First-principles data

1. Pt2Si in I4/mmm, No. 139, uniaxially strained by +2% along [001]: HSE06 volume per atom 15 Å^3/atom [observed: unstrained Pt2Si (I4/mmm): volume 15.49 Å³/atom (diffraction)]
2. NiAs-type ScTe in P63/mmc, No. 194: HISS volume per atom 25 Å^3/atom
3. ordered In0.5Ga0.25Al0.25Sb0.5As0.5 in P1, No. 1: PBEsol volume per atom 28 Å^3/atom
4. hexagonal WN in P-6m2, No. 187: vdW-DF3-opt2 volume per atom 10 Å^3/atom [observed: volume 10.23 Å³/atom (diffraction)]
5. GeSe2O6 in P21/c, No. 14, under biaxial strain of -0.5% in the (100) plane: PBEsol volume per atom 14 Å^3/atom
6. Ru3Al in Fm-3m, No. 225: HSE06 volume per atom 14 Å^3/atom
7. Na2SnTeO6 in R3, No. 146, uniaxially strained by -2% along [0001]: r2SCAN volume per atom 13 Å^3/atom [observed: unstrained Na2SnTeO6 (P21/c): volume 11.35 Å³/atom (diffraction)]
8. Hf3ZrV4Sn4 in Amm2: HSE03 (remark: doubtful: the cells may differ in a second way, such as a distortion that only some of them made, so their differences needn't come from the stated change) volume per atom 19 Å^3/atom